First-principles data

hexagonal MgMn6Sn6 intermetallic in No. 191, spins alternating (0001) planes; PBEsol; lattice constant a: 5.375 Å; lattice constant c: 8.804 Å; density: 8.037 g/cm³; mean distance to the nearest neighbour: 2.716 Å; vs experiment: MgMn6Sn6 (P6/mmm): a = 5.52, c = 9.043 Å (powder XRD)
trigonal cadmium mercury beryllium telluride (CdHgBeTe3) in No. 156, -1.5% uniaxial strain along [1-100]; PBE; lattice constant a: 4.411 Å; lattice constant c: 11.07 Å; density: 6.211 g/cm³; mean distance to the nearest neighbour: 2.648 Å; shortest distance from Te to its first shell of neighbours: 2.424 Å; longest distance from Te to its first shell of neighbours: 2.835 Å
monoclinic ordered PtGe0.5Si0.5 in No. 6, at 2 GPa; PBEsol; lattice constant a: 5.665 Å; lattice constant b: 3.621 Å; lattice constant c: 11.99 Å; density: 13.26 g/cm³; mean distance to the nearest neighbour: 2.445 Å; shortest distance from Pt to its first shell of neighbours: 2.397 Å
orthorhombic BiSbO4 (bismuth antimonate) in No. 65, at 4 GPa; PBE; lattice constant a: 7.137 Å; lattice constant b: 7.337 Å; lattice constant c: 3.298 Å; density: 7.592 g/cm³; mean distance to the nearest neighbour: 2.062 Å; shortest distance from O to its first shell of neighbours: 1.961 Å
tetragonal zirconium vanadium nitride (ZrVN2) in No. 123, at 2.5 GPa; PBEsol; lattice constant a: 3.076 Å; lattice constant c: 4.353 Å; density: 6.862 g/cm³; mean distance to the nearest neighbour: 2.175 Å; mean distance from the Zr site to its 6 nearest neighbours: 2.175 Å
rock-salt LaSe in Fm-3m, at 3 GPa; PBE; lattice constant a: 6.024 Å; density: 6.619 g/cm³; mean distance to the nearest neighbour: 3.012 Å; shortest distance from La to its first shell of neighbours: 3.012 Å; longest distance from La to its first shell of neighbours: 3.012 Å; change in volume: -3.880 %; vs experiment: LaSe (rock-salt, Fm-3m) at ambient pressure: a = 6.06 Å
Sr2PtO2S2 in Imm2; PBE; lattice constant a: 4.127 Å; lattice constant b: 4.600 Å; lattice constant c: 14.16 Å; density: 5.763 g/cm³; mean distance to the nearest neighbour: 2.283 Å; shortest distance from O to its first shell of neighbours: 2.045 Å
orthorhombic ordered Ga0.2In0.8As in No. 44, at 0.5 GPa; PBEsol; lattice constant a: 4.230 Å; lattice constant b: 21.18 Å; lattice constant c: 5.989 Å; density: 5.592 g/cm³; mean distance to the nearest neighbour: 2.557 Å; mean distance from the In site to its 4 nearest neighbours: 2.623 Å